{"compound": "beta′-AgMg", "system": "at 6 GPa", "method": "PET-OMAD-S (machine-learned potential)", "volume per atom [Å^3/atom]": 16.4, "measured": "AgMg (Pm-3m) at ambient pressure: volume 18.00 Å³/atom (diffraction)"}
{"compound": "ZrC", "space_group": "P63/mmc", "system": "started as NiAs type", "method": "rSCAN", "volume per atom [Å^3/atom]": 13.7, "measured": "ZrC (Fm-3m): volume 12.98 Å³/atom (298 K, diffraction)"}
{"compound": "Ta3Hg", "space_group": "Pm-3m", "method": "PBEsol", "remark": "doubtful: the cell is unstable against strain in DFT", "C11 [GPa]": 159.4, "C12 [GPa]": 215.0, "C44 [GPa]": 74.40}
{"compound": "Ga₂TaSc", "space_group": "Pmn2₁", "method": "PET-OMat-S (machine-learned potential)", "polycrystalline shear modulus in the Voigt-Reuss-Hill approximation [GPa]": 58.55, "polycrystalline Young's modulus (Hill) [GPa]": 150.0, "Γ-point frequency of the computational cell's topmost phonon branch [cm-1]": 264.1, "Poisson's ratio (Voigt–Reuss–Hill average)": 0.281, "polycrystalline longitudinal sound velocity [km s⁻¹]": 4.792, "polycrystalline transverse sound velocity [km s⁻¹]": 2.643}
{"compound": "ordered BiTe₀.₅Se₀.₅", "space_group": "P3m1", "method": "rev-vdW-DF2", "a [Å]": 4.353, "lattice parameter c [Å]": 23.64, "D_calc [g/cc]": 8.020, "average nearest-neighbour interatomic distance [Å]": 3.035}
{"compound": "ordered K₀.₅Li₀.₅TaO₃", "space_group": "R3", "method": "r2SCAN", "electron effective mass [m0]": 0.77}
{"compound": "La₃Si₂", "space_group": "P4/mbm", "method": "SCAN", "density of states within about 0.2 eV of the Fermi energy [states/eV per atom]": 1.004}
{"compound": "niobium phosphide", "space_group": "I4₁md", "system": "+1.6% uniaxial strain along [110]", "method": "r2SCAN", "strain energy E_s [meV atom⁻¹]": 4.632, "uniaxial stress (tension positive) [GPa]": 5.701}
{"compound": "alpha-Sn", "space_group": "Fd-3m", "method": "MS2", "remark": "without LO-TO splitting", "highest phonon wavenumber at q = 0 (without LO–TO splitting) [cm-1]": 189, "measured": "Sn (diamond cubic (alpha-Sn), Fd-3m): highest zone-centre phonon 198 cm⁻¹ (film, 300 K, Raman spectroscopy)"}
{"compound": "Al₆Ru₃Ti", "space_group": "Amm2", "system": "at 5 GPa", "method": "SevenNet-l3i5 (machine-learned potential)", "volume per atom [Å^3/atom]": 13.9}
{"compound": "alpha-stannous oxide", "space_group": "P4/nmm", "method": "PBEsol+D3(BJ)", "density of states within about 0.2 eV of the Fermi energy [states/eV per atom]": 0.082}
{"compound": "Co₂Y₂O₃S₃", "space_group": "P4̄m2", "method": "CHGNet 0.3.0 (machine-learned potential)", "min. optical phonon freq. at Γ (imag. as negative) [cm-1]": -189.0}